First-principles data

## tetragonal NaAlNb2O6 (#123)
MACE-MPA-0 (machine-learned potential) results
V/N: 13.1 Å³/atom

## SnSi4C5 (R3m), at 12 GPa
GFN1-xTB (tight binding) results
V/N: 11.0 Å³/atom

## B2 CoAl (Pm-3m)
GGA-PBEsol results
VRH Poisson's ratio: 0.249
polycrystalline longitudinal sound velocity: 7.481 km s⁻¹
transverse sound velocity vt of the polycrystalline aggregate: 4.325 km s⁻¹
Debye temperature from elastic wave velocities: 636.4 K
experiment: Debye temperature 630 K (calorimetric, adiabatic low-temperature calorimetry)

## trigonal ordered Ta0.5Nb0.5MoC (#156), P3m1 order with 10% unlike pairs
LDA results
density ρ: 10.58 g cm⁻³
average distance from each atom to its closest neighbor: 2.125 angstrom
a: 3.062 angstrom
unit-cell parameter c: 18.93 angstrom